crystal; symmetry; case; functional; remark; result; measured
InScGaAl2N5; Cm; -; evGW@r2SCAN; -; theoretical energy band gap 3.62 eV; -
Ti4CN3; Amm2; -; PBEsol+DMFT; -; "largest lasting magnetic moment of any d shell in the paramagnetic regime 0.201 μB; highest instantaneous on-site magnetic moment of the d electrons 1.462 μB; QP mass enhancement 1.241"; -
rock salt CdS; Fm-3m; -; hybrid DFT (HSE06); without LO-TO splitting; ω_max(Γ) 128 1/cm; CdS (F-43m): highest zone-centre phonon 246 cm⁻¹ (film, 4.1 nm, 100 K, in situ resonant Raman)
MgIn2SeS3; P1; -; r2SCAN+D3(BJ); doubtful: it includes the strain energy of another functional's geometry; E_f -1.03 eV atom⁻¹; -
lithium cobalt phosphide LiCo2P2; I4/mmm; on the lattice of MgCo2P2; SevenNet-l3i5 (machine-learned potential); -; lowest q = 0 optical phonon frequency ν_opt (minus sign if imaginary) 203.2 1/cm; -
In3AlP2As2; Cmm2; -; GW (G0W0@HSE06); -; theoretical Eg (direct) 1.538 eV; -
HgCN2; R-3m; -; RPA@r2SCAN; -; E_f 0.62 eV atom⁻¹; HgCN2 (phase not stated): formation enthalpy 276 kJ/mol (298 K)
intermetallic RhCuGa2; I-4m2; -; SCAN+rVV10; -; "average DOS within approximately ±0.2 eV of the Fermi level 0.228 states/eV per atom; average vF 8.277 10⁵ m/s"; -
intermetallic Nb2Mo4RuPt; Pmmm; -; PET-OMat-S (machine-learned potential); -; E_f -0.12 eV atom⁻¹; -
intermetallic Ta3TiV2Cu2; Pmm2; -; DFT (r2SCAN); -; magnetization M 0.20 μB per atom; -
Hf3SiC; Pm-3m; -; DFT (PBEsol); -; theoretical energy band gap 0.00 eV; -
lanthanum hafnium oxide La2Hf2O7; C2/m; -; DFT (r2SCAN); -; Debye temperature from elastic constants 257.4 K; -
intermetallic WRuAl2; P4/mmm; -; PET-OMat-S (machine-learned potential); without LO-TO splitting; ω_max(Γ) 339 1/cm; -
intermetallic LaAgAl6; P4/mmm; -; DFT (PBEsol); -; theoretical energy band gap 0.00 eV; -
MgInCu3Ag; R3m; -; DFT (PBEsol); -; "average DOS within approximately ±0.2 eV of the Fermi level 0.430 states/eV per atom; polycrystalline shear modulus in the Voigt-Reuss-Hill approximation 37.51 GPa; VRH Young's modulus 100.7 GPa; elastic stiffness c11 165.1 GPa; elastic stiffness c12 92.68 GPa; elastic stiffness c13 69.51 GPa"; -
calcium manganese oxide CaMn2O8; P-3m1; -; r2SCAN+rVV10; -; theoretical Eg (direct) 1.870 eV; -
InAlGa2Se6; Cm; -; hybrid DFT (HSE06); -; "mass per unit volume 5.279 g/cm3; mean nearest-neighbor separation 2.461 Å; lattice parameter a 16.80 Å; b 3.870 Å; lattice parameter c 7.462 Å; β angle of the conventional unit cell 101.8 deg"; -
scandium indium aluminum nitride Sc3In3AlN7; R3m; -; hybrid DFT (HSE06); -; effective mass of electrons 0.63 mₑ; -
hexagonal CdSe; -; +1% biaxial strain in the (10-10) plane, other dimensions held; r2SCAN0; -; theoretical Eg (direct) 2.406 eV; unstrained CdSe (hexagonal, P63mc): band gap 1.74 eV
ZnCd2Al3Bi3Te3; Cm; -; DFT (PBEsol); -; volume per atom 31.9 Å³/atom; -
Ti6In2N; P-3m1; -; vdW-DF2; -; theoretical energy band gap 0.00 eV; -
intermetallic ZrRuAuZn; Pmmm; -; DFT (r2SCAN); -; E_f -0.40 eV atom⁻¹; -
BaAs2Sb; C2/m; -; MACE-MPA-0 (machine-learned potential); -; lowest q = 0 optical phonon frequency ν_opt (minus sign if imaginary) 27.89 1/cm; -
intermetallic TiPd7; I4/mmm; -1.2% biaxial strain in the (100) plane; hybrid DFT (HSE06); -; volume per atom 14.7 Å³/atom; -
CdZn4STe4; I-4; -; hybrid DFT (HSE06); -; theoretical energy band gap 2.09 eV; -
intermetallic Ti2NbSn; Fm-3m; -; rMS-RPBEl; -; E_f -0.31 eV atom⁻¹; -
intermetallic Hf2TiPt9; P-3m1; -; MACE-MPA-0 (machine-learned potential); -; "polycrystalline shear modulus in the Voigt-Reuss-Hill approximation 106.3 GPa; VRH Young's modulus 279.4 GPa; largest normal-mode wavenumber at the simulation cell's Brillouin-zone center 209.9 1/cm; alloy formation enthalpy from the Pm-3m parent compounds TiPt3 and HfPt3 10.46 meV/atom; Poisson's ratio (Hill) 0.314; polycrystalline longitudinal sound velocity 4.580 km/s"; -
Sr2Ca2Bi2S; I4/mmm; -; DFT (LDA); -; E_f -1.37 eV atom⁻¹; -
Mg2CdN2; C2/m; on the lattice of Mg2ZnN2; hybrid DFT (HSE06); -; theoretical Eg (direct) 2.136 eV; -
ScAl3Si2O10; Pnn2; -; DFT (r2SCAN); -; hole effective mass (harmonic mean over directions) 3.374 mₑ; -
Ni3In2Ge; P6/mmm; -2.4% biaxial strain in the (11-20) plane; DFT (LDA); -; theoretical energy band gap 0.00 eV; -
intermetallic NbMo2; Fd-3m; -; PBEsol+SOC; -; average DOS within approximately ±0.2 eV of the Fermi level 1.215 states/eV per atom; -